DFT results

compound & symmetry & functional & volume per atom [Å^3/atom] & measured \\
\hline
Au$_{4}$Cs & P6$_{3}$/mmc & r2SCAN+rVV10 & 33.0 & - \\
Mo$_{3}$V$_{3}$P$_{2}$ & I222 & r2SCAN meta-GGA & 13.7 & - \\
RbLiI2 & Pna21 & r2SCAN meta-GGA & 41.6 & - \\
Bi$_{3}$PdRh$_{3}$Li$_{2}$ & P6$_{3}$/mcm & r2SCAN+rVV10 & 17.5 & - \\
MgCu & Pm-3m & r2SCAN meta-GGA & 15.2 & - \\
TiMgLi$_{2}$O$_{4}$ & C2 & r2SCAN meta-GGA & 8.9 & - \\
Re$_{2}$Hf & P6$_{3}$/mmc & r2SCAN meta-GGA & 17.1 & - \\
Ag$_{3}$CuMg$_{5}$Dy & R3m & r2SCAN meta-GGA & 19.4 & - \\
AlGaCu & P4/nmm & r2SCAN meta-GGA & 15.1 & - \\
CsTe$_{2}$O$_{6}$ & R$\bar{3}$m & r2SCAN meta-GGA & 15.8 & volume 15.55 Å³/atom (298 K, diffraction) \\
InZn$_{2}$Lu & Fm$\bar{3}$m & r2SCAN meta-GGA & 19.1 & - \\
Aurivillius-phase strontium bismuth tantalum oxide & Cmc2$_{1}$ & r2SCAN meta-GGA & 13.8 & volume 13.63 Å³/atom (diffraction) \\
Tc$_{2}$Re$_{7}$ & R$\bar{3}$m & r2SCAN meta-GGA & 14.6 & - \\
V$_{2}$NbAl$_{3}$O$_{12}$ & C2/m & r2SCAN meta-GGA & 11.0 & - \\
InY$_{3}$C & Pm$\bar{3}$m & r2SCAN meta-GGA & 23.8 & - \\
TiMgAc$_{2}$O$_{6}$ & P2$_{1}$/m & r2SCAN meta-GGA & 12.8 & - \\
AuLi$_{3}$H & Pm$\bar{3}$m & r2SCAN meta-GGA & 12.2 & - \\
AlGaLi & Cmcm & r2SCAN meta-GGA & 15.9 & - \\
Cu6W5S10I6 & P1 & r2SCAN+rVV10 & 22.5 & - \\
RhReZr$_{2}$ & Fm$\bar{3}$m & r2SCAN meta-GGA & 17.7 & - \\
TiSiS$_{4}$ & C2/m & r2SCAN+rVV10 & 21.0 & - \\
Pt$_{2}$CsGe$_{2}$ & I4/mmm & r2SCAN+rVV10 & 24.4 & - \\
Ta$_{4}$Zn$_{3}$Mg$_{5}$O$_{18}$ & P3 & r2SCAN+rVV10 & 10.7 & - \\
Cu$_{4}$NaAs$_{2}$ & R$\bar{3}$m & r2SCAN meta-GGA & 16.2 & - \\